Calculated properties

Calculations on Rb3CuS2 [R-3c] with r²SCAN+rVV10 yield a Pugh's ductility index (B/G) of 3.02, a P-wave velocity VP of 3.11 km/s, a shear-wave speed cs of 1.49 km/s, an average elastic wave velocity vm of 1.68 km/s, a θD of 155 K and a lower limit of lattice thermal conductivity of 0.33 W/mK. Calculations on AgClO4·H2O [Pbca] with r²SCAN+rVV10 yield an electron effective mass along the c axis of 0.54 mₑ, a me*[100] of 0.55 mₑ and an effective electron mass in the b direction of 0.57 mₑ. Calculations on CsPbAlTe3 [Cmcm] with r²SCAN+rVV10 yield an electric field gradient Vzz at Al of -2.42 ×10²¹ V/m², an EFG asymmetry (Al) of 0.36, an Al NQCC (absolute value) of 8.57 MHz and a position of the highest-frequency peak in the aluminum NQR spectrum of 2.51 MHz. With r²SCAN+rVV10, we obtain for Pd3V2S8 [P-3m1] a valence-band hole effective mass within the ab plane of 2.3 mₑ and a hole mass parallel to the c-axis of 0.82 mₑ. Calculations on MnTaO4 [C2/m] with r²SCAN+U yield an elastic stiffness C11 of 223 GPa, an elastic stiffness C12 of 145 GPa, an elastic stiffness C13 of 94.3 GPa, an elastic stiffness C22 of 347 GPa, an elastic stiffness C23 of 80.6 GPa and an elastic stiffness C33 of 400 GPa. With r²SCAN+U, we obtain for CrPaTiO6 [P-31c] a ΔHf of -3.08 eV atom⁻¹. With r2SCAN meta-GGA, we obtain for Ti2CrPt2CuAl2 [P-4m2] a plasma energy of 2.45 eV, a Fermi velocity vF (rms) of 3.17 ×10⁵ m/s, a ρ0λ product of 28.2 ×10⁻¹⁶ Ω m², a lowest Drude plasma frequency of 1.64 eV, a maximum plasma frequency of 2.77 eV and a figure of merit ρλ along the optimal transport axis of 22.9 ×10⁻¹⁶ Ω m². With r2SCAN meta-GGA, we obtain for V4WMn3 [P4/mmm] an elastic stiffness C11 of 247 GPa, an elastic stiffness C12 of 41.1 GPa, an elastic stiffness C13 of 48.8 GPa, an elastic stiffness C33 of 288 GPa, an elastic stiffness C44 of 91.2 GPa and an elastic stiffness C66 of 93.5 GPa. With r2SCAN meta-GGA, we obtain for LaPtIn2 [Cmcm] a 400–700 nm absorption cross section per volume of a sphere in water in the small-particle limit of 16 μm²/μm³ and a 700–1350 nm absorption cross section per volume of a sphere in water in the small-particle limit of 4.9 μm²/μm³. Calculations on LiTi2N3 [Immm] with r2SCAN meta-GGA yield a cell volume per atom of 9.3 Å³ per atom. With r2SCAN meta-GGA, we obtain for BiCuHfS4 [Imma] a per-atom electron population of the occupied Bi(6s) states of 2.0, a centroid of the occupied Bi 6s PDOS (E_VBM = 0) of -10.14 eV, a per-atom electron population of the occupied Bi(6p) states of 2.1, a per-atom electron population of the occupied Cu(3d) states of 9.8, a centroid of the occupied Cu 3d PDOS (E_VBM = 0) of -1.47 eV and a per-atom electron population of the occupied Hf(5d) states of 2.6. Calculations on Zr5NbFe4 [P4/mmm] with r2SCAN meta-GGA yield a ρλ product along the least favorable axis of 61.2 ×10⁻¹⁶ Ω m². With r2SCAN meta-GGA, we obtain for ZrPtAu [I4mm] an average QTAIM atomic volume of Zr of 12.5 Å3, an average QTAIM atomic volume of Pt of 21.1 Å3 and an average QTAIM atomic volume of Au of 20.6 Å3. Calculations on MnAlTe4 [P2/m] with r²SCAN+rVV10 yield an avg. Bader charge (Mn) of 0.83 e, an avg. Bader charge (Al) of 1.93 e and an avg. Bader charge (Te) of -0.69 e. Calculations on LaY2Mg6 [P6/mmm] with r2SCAN meta-GGA (remark: metallic, and in good metals electrons carry most of the heat) yield a Pugh's ductility index (B/G) of 1.51, a P-wave velocity VP of 4.78 km/s, a shear-wave speed cs of 2.83 km/s, an average elastic wave velocity vm of 3.14 km/s, a θD of 311 K and a lower limit of lattice thermal conductivity of 0.64 W/mK. Calculations on Y7SiS5 [Cmcm] with r2SCAN meta-GGA yield an electric field gradient Vzz at Si of -3.04 ×10²¹ V/m² and an EFG asymmetry (Si) of 0.88. With r²SCAN+rVV10, we obtain for RbZnInBr4 [P21/m] an avg. Bader charge (Rb) of 0.85 e, an avg. Bader charge (Zn) of 0.99 e, an avg. Bader charge (In) of 0.77 e and an avg. Bader charge (Br) of -0.65 e. With r2SCAN meta-GGA, we obtain for BaHf3N4 [P63/mmc] an average QTAIM atomic volume of Ba of 21.1 Å3, an average QTAIM atomic volume of Hf of 11.1 Å3 and an average QTAIM atomic volume of N of 13.3 Å3. Calculations on Ba3PtO4 [I4/mmm] with r²SCAN + SOC yield a spin splitting ΔEVB of 0.00 meV, a valence-band spin-splitting coefficient α of 0.00 eV Å, an energy separation of the spin-split conduction bands of 0.00 meV and a conduction-band spin-splitting coefficient α of 0.00 eV Å. With r2SCAN meta-GGA, we obtain for Ir5Ge7 [I4mm] an elastic stiffness C11 of 294 GPa, an elastic stiffness C12 of 161 GPa, an elastic stiffness C13 of 124 GPa, an elastic stiffness C33 of 288 GPa, an elastic stiffness C44 of 44.1 GPa and an elastic stiffness C66 of 114 GPa. Calculations on ordered Cs0.6Rb0.4I [C2/m] with r²SCAN+rVV10 yield a Rb–I nearest-neighbor distance of 3.68 Å and a Cs–I nearest-neighbor distance of 3.79 Å. With r2SCAN meta-GGA, we obtain for SrCu2Al3 [Cmcm] an average interband ε₂ between 800 and 2500 nm of 29. Calculations on Ni3Rh3Se8 [R-3m] with r2SCAN meta-GGA yield a largest sphere-integrated spin magnetisation of 0.39 μ_B. Calculations on zinc-blende Sn0.5Ge0.5 with r2SCAN meta-GGA yield a ΔHf of 0.03 eV atom⁻¹. With r2SCAN meta-GGA, we obtain for NaEuTi2O6 [Pmn21] a saturation magnetization of 0.63 T. With r2SCAN meta-GGA, we obtain for Ta5Mn4Ru [P4/mmm] a plasma energy of 4.07 eV, a Fermi velocity vF (rms) of 5.83 ×10⁵ m/s, a ρ0λ product of 17.9 ×10⁻¹⁶ Ω m², a lowest Drude plasma frequency of 3.41 eV, a maximum plasma frequency of 4.37 eV and a figure of merit ρλ along the optimal transport axis of 15.4 ×10⁻¹⁶ Ω m². Calculations on VFeSi [Amm2] with r2SCAN meta-GGA yield an elastic stiffness C11 of 223 GPa, an elastic stiffness C12 of 153 GPa, an elastic stiffness C13 of 144 GPa, an elastic stiffness C22 of 310 GPa, an elastic stiffness C23 of 98.0 GPa and an elastic stiffness C33 of 315 GPa. With r2SCAN meta-GGA, we obtain for LiNpSeS [R3m] a me* (∥ ab) of 0.25 mₑ and an electron effective mass along the c axis of 0.62 mₑ. Calculations on Mn4SnO8 [C2/m] with r²SCAN+U yield an elastic stiffness C11 of 159 GPa, an elastic stiffness C12 of 53.5 GPa, an elastic stiffness C13 of 17.3 GPa, an elastic stiffness C22 of 315 GPa, an elastic stiffness C23 of 54.8 GPa and an elastic stiffness C33 of 121 GPa. With r2SCAN meta-GGA, we obtain for zabuyelite (Li2CO3) [C2/c] a pressure coefficient of the band gap dE_g/dP of -9.0 meV/GPa, a calculated hydrostatic deformation potential of the gap (dE_g/dlnV) of 0.45 eV, a calculated derivative of the smallest direct gap with respect to ln V of 1.00 eV and a bulk modulus (K) of 50.1 GPa. Measurements on Li2CO3 (C2/c) find a bulk modulus of 31.5 GPa (powder, high-pressure neutron diffraction). With r²SCAN+rVV10, we obtain for C16H11N3O2 [P-1] an average electron effective mass of 14.00 mₑ. With r²SCAN+rVV10, we obtain for C10H6Cu2N4 [C2/c] an elastic stiffness C46 of -0.5 GPa.